rhombohedral Cd₃GeI₈ (R3̄m, rhombohedral) / r2SCAN+rVV10 / volume 35.9 Å³ per atom
monoclinic Sn₄PbGeSi₂ (Cm, monoclinic), +3% biaxial strain in the (001) plane / hybrid DFT (HSE06) / volume 30.9 Å³ per atom
orthorhombic indium monosulfide / PET-OMAD-S (machine-learned potential) / volume 23.1 Å³ per atom [observed: volume 23.29 Å³/atom (diffraction)]
tetragonal TaRh₃Zn₂ (P4/mmm, tetragonal) / r2SCAN+SOC / volume 14.3 Å³ per atom